First-principles data

rhombohedral LaY2B6 (space group R-3m, rhombohedral) | DFT-PBEsol | average volume per atom 12 Å3/atom
trigonal Al4NP2As (space group P3m1, trigonal) | DFT-PBEsol | average volume per atom 18 Å3/atom
NaAgI6 (space group P-1) | DFT-PBEsol | average volume per atom 41 Å3/atom
monoclinic silver tantalate (AgTaO3) (space group C2/m, monoclinic), at 3 GPa | DFT-r2SCAN | average volume per atom 13 Å3/atom; vs measured: AgTaO3 (R3c) at ambient pressure: volume 12.10 Å³/atom (diffraction)
C15 NbCr2, at 4.5 GPa | DFT-PBEsol | average volume per atom 13 Å3/atom; vs measured: NbCr2 (Fd-3m) at ambient pressure: volume 14.13 Å³/atom (diffraction)
GeGaSbSe (space group P3m1) | PET-OMat-S+D3(BJ) (machine-learned potential) | average volume per atom 27 Å3/atom
Si (space group R-3m) | DFT-HSE06 (remark: doubtful: it relaxed to a cell whose proportions differ from the given one's by over 8%) | average volume per atom 14 Å3/atom; vs measured: Si (Fd-3m): volume 20.02 Å³/atom (diffraction)
trigonal Ta2WN3 (space group P3, trigonal), -4.5% biaxial strain in the (0001) plane | DFT-r2SCAN | average volume per atom 11 Å3/atom
Ag5Tl3 (space group C2/m) | DFT-r2SCAN (remark: doubtful: the cells may differ in a second way, such as a distortion that only some of them made, so their differences needn't come from the stated change) | average volume per atom 21 Å3/atom
tetragonal CrCoPt2 (space group P4/mmm, tetragonal) | DFT-HSE06 (remark: doubtful) | average volume per atom 14 Å3/atom; vs measured: volume 13.66 Å³/atom (diffraction)
trigonal PbCd2Se2Te (space group P3m1, trigonal) | DFT (LDA) | average volume per atom 25 Å3/atom
NiAg7 (space group I4/mmm) | DFT-HSE06 | average volume per atom 17 Å3/atom
tetragonal AgCu3Sn3 (space group I4mm, tetragonal) | MACE-MPA-0 (machine-learned potential) | average volume per atom 19 Å3/atom
TiAl3-type Pd3In, -3% uniaxial strain along [100] | DFT-PBEsol | average volume per atom 16 Å3/atom
tetragonal ordered Sn0.5Ge0.5S0.25Se0.75 (space group I4/mmm, tetragonal), at 1 GPa | DFT-r2SCAN | average volume per atom 24 Å3/atom
trigonal ordered WTiS1.5Te2.5 (space group P3m1, trigonal) | rVV10 | average volume per atom 24 Å3/atom